Computed values

NaBa₃SbO₆ (space group R3̄c, no. 167), neutral Na-on-Sb antisite, supercell size: 44 atoms / HSE06 hybrid DFT / computed widest gap near the Fermi level 2.948 eV / computed gap between filled and empty levels 1.412 eV / net spin moment of the cell 4 μB / largest spin moment on one atom 0.541 μB
LiBa2ReN4 (space group P21/m), Lu substituting for Ba (4-fold site), 1 in 8 / TASK / computed widest gap near the Fermi level 2.667 eV / computed gap between filled and empty levels 0.000 eV
Cs₂PbCl₆ (space group P3̄, no. 147), neutral O interstitial defect, supercell size: 27 atoms / evGW0@r2SCAN / computed widest gap near the Fermi level 3.365 eV / computed gap between filled and empty levels 2.703 eV
MnO2 (space group Fd-3m), neutral Mn vacancy, 24-atom cell / HSE06 hybrid DFT (remark: not the ground state) / computed widest gap near the Fermi level 1.240 eV / computed gap between filled and empty levels 0.469 eV / net spin moment of the cell 17 μB / largest spin moment on one atom 2.859 μB [experimental value: undoped MnO2 (P42/mnm): band gap = 0.26 eV (powder)]
Y4Zn2Ge2AsN7 (space group Pm), far pair / GW (G₀W₀@r2SCAN) / computed widest gap near the Fermi level 2.131 eV / computed gap between filled and empty levels 2.131 eV
Mg₂Zn₆Sn₄SO₁₅ (space group Cm, no. 8) / HSE06 hybrid DFT / computed widest gap near the Fermi level 2.651 eV / computed gap between filled and empty levels 2.651 eV
Ga2AlNP2 (space group Cm) / HISS / computed widest gap near the Fermi level 1.122 eV / computed gap between filled and empty levels 1.122 eV
HgGa4As4Se (space group R3m), S substituting for Se, 1 in 4 / HSE06 hybrid DFT / computed widest gap near the Fermi level 1.016 eV / computed gap between filled and empty levels 1.016 eV